When the point defect O_{N} (site 2 of 2) in B5N4P (space group Imm2) (1 in every 20 substituted) is calculated with r²SCAN+D3(BJ) (remark: doubtful: it includes the strain energy of another functional's geometry), the energy of substitution is 1.43 eV.

When the FrK2As (110) surface (space group Fm-3m) (8.8 Å slab) is calculated with HISS, the calculated Eg (direct) is 0.392 eV.

We ran PET-OMat-S (machine-learned potential) on Cu substituting for Au in HfZr2PtAu2Al3 (space group Amm2) (1 in 8) and found that its energy of substitution is 0.82 eV.

We ran PET-OMAD-S+D3(BJ) (machine-learned potential) on a 2D sheet of GeGaSbSe (space group P3m1) (number of layers: 2) and found that its cleaving energy is 0.56 J/m^2.

We ran SCAN on YAgZrS4 (space group Imma) and found that its mean atomic volume is 23.5 Å3/atom.

We ran r²SCAN on the point defect V_{Ca}^{0} in CaMnAsH (space group P4/nmm) (vs. pure elements, 32 atoms/cell) and found that its formation energy is 4.09 eV.

When the (10-10) surface of Mg3PtGa3Ge2 (space group P-62m) (11.7 Å film) is calculated with PBEsol, the surface energy σ is 0.84 J/m^2.

When RbKSb2S4 (space group C2) is calculated with r²SCAN, the me* is 0.54 m0.

We ran PBEsol on the (100) surface of LaFeIrSi2 (space group I-4m2) (8.1 Å film) and found that its electronic DOS in a window of about ±0.2 eV centered on the Fermi energy is 0.689 states/eV per atom, its spin polarisation near the Fermi level is -18.09 % and its largest single-site spin moment (m_max) is 1.805 μB.

When the K2NiF4-type Sr2TiO4 (100) surface (9.7 Å slab) is calculated with PBEsol, the calculated bandgap energy is 1.85 eV. Experiment gives bulk Sr2TiO4 (I4/mmm) a band gap of 3.5 eV (powder, UV-Vis against BaSO4).

When Sc2FeAg (space group P4/mmm) is calculated with r²SCAN, the electronic DOS in a window of about ±0.4 eV centered on the Fermi energy is 0.474 states/eV per atom.

We ran HSE06 on a 2D sheet of Hf3Ti2S4Se6 and found that its electron affinity χ is 5.17 eV.

We ran vdW-DF-cx on Hf2ZrTaSe8 (space group Pm) (remark: doubtful: it includes the strain energy of another functional's geometry) and found that its E_form is -1.24 eV atom⁻¹.

When the point defect V_{Pt}^{0} in Mg3Y3Pt2Cu (space group P31m) (periodic cell with 27 atoms) is calculated with rMS-RPBEl, the electronic DOS in a window of about ±0.4 eV centered on the Fermi energy is 0.726 states/eV per atom.

When SrCuBi (space group P4/nmm) is calculated with r²SCAN, the a-axis length is 4.755 angstrom and the c is 7.234 angstrom.

When HfIrGa5 (space group P4/mmm) is calculated with PBEsol, the electronic DOS in a window of about ±0.4 eV centered on the Fermi energy is 0.366 states/eV per atom, the G_VRH is 49.30 GPa, the Hill-averaged Young's modulus is 131.1 GPa, the single-crystal elastic constant C11 is 206.8 GPa, the single-crystal elastic constant C12 is 63.62 GPa and the single-crystal elastic constant C13 is 104.4 GPa.

We ran r²SCAN on Pb substituting for Si (site 1 of 7) in Sn4Ge5Si7 (space group Cm) (1 in 14) and found that its electronic DOS in a window of about ±0.4 eV centered on the Fermi energy is 0.068 states/eV per atom.

When the point defect Ca_{Mg} (4-fold site) in ordered Mg2.5Zn0.5Ga (space group P6_3/mmc) (1 in every 30 substituted) is calculated with r²SCAN+SOC (remark: doubtful: it includes the strain energy of another functional's geometry), the energy of substitution is -0.31 eV.

When Ba2SiSe3S (space group P2_1) is calculated with HSE06, the mean nearest-neighbour distance of Se is 2.269 angstrom and the mean nearest-neighbour distance of S is 2.104 angstrom.

We ran HISS+SOC on the SrZnGa (11-20) surface (space group P6_3/mmc) (4.5 Å slab) (remark: doubtful) and found that its electronic DOS in a window of about ±0.2 eV centered on the Fermi energy is 0.758 states/eV per atom.

When the SrRhGe3 (100) surface (space group I4mm) (4.4 Å slab) is calculated with MGGAC, the calculated bandgap energy is 0.00 eV.

When the point defect Pb_{Si} in Y2Pt4Ga3Si (space group P-4m2) (1 in every 4 substituted) is calculated with PET-OMat-S (machine-learned potential), the energy of substitution is 1.85 eV.

We ran HSE06 on the point defect Be_{As}^{0} in K4BeAs2 (space group R-3m) (periodic cell with 49 atoms) and found that its calculated largest eigenvalue gap in the neighborhood of the Fermi level is 0.900 eV, its calculated energy separation between the highest filled and lowest empty states is 0.900 eV, its total spin moment ms of the cell is 3 μB and its largest single-site spin moment (m_max) is 0.415 μB.

When the (010) surface of CaNiAl (space group Pbcm) (15.0 Å film) is calculated with HSE06, the electronic DOS in a window of about ±0.2 eV centered on the Fermi energy is 0.387 states/eV per atom.

When Au substituting for Zn in Zr3RuZn2 (space group P-3m1) (1 in 12) is calculated with r²SCAN+rVV10, the calculated energy separation between the highest filled and lowest empty states is 0.000 eV.

We ran PBEsol on the (100) surface of Zr2TiN (space group Immm) (9.9 Å film) and found that its surface energy σ is 2.40 J/m^2.

We ran PBEsol on Ir substituting for Mo in D019 MoCo3 (space group P63/mmc) (1 in 6) and found that its electronic DOS in a window of about ±0.4 eV centered on the Fermi energy is 1.076 states/eV per atom, its spin polarisation near the Fermi level is 3.35 %, its total spin moment ms of the cell is 7.323 μB and its largest single-site spin moment (m_max) is 0.513 μB.

When the YSc2Pd4Zn (11-20) surface (space group R-3m) (9.1 Å slab) is calculated with HISS, the work function is 3.54 eV.

We ran PBEsol+D3(BJ) on K2CdGeSe4 (space group I-42m) and found that its me* is 0.48 m0.

When K4RuN6O12 (space group R-3) is calculated with r²SCAN, the a-axis length is 7.411 angstrom and the c is 22.30 angstrom. Experimentally, it has a = 7.567, c = 22.206 Å (diffraction).

When the VCr2Mn (110) surface (space group F-43m) (10.0 Å slab) is calculated with r²SCAN+rVV10 (remark: doubtful: the run may have ended in a false, metastable or unconverged electronic or spin state), the surface energy σ is 3.56 J/m^2.

When the point defect V_{P}^{0} (site 3 of 5) in Mo8P5 (space group Pm) (periodic cell with 26 atoms) is calculated with HSE06, the electronic DOS in a window of about ±0.4 eV centered on the Fermi energy is 0.485 states/eV per atom.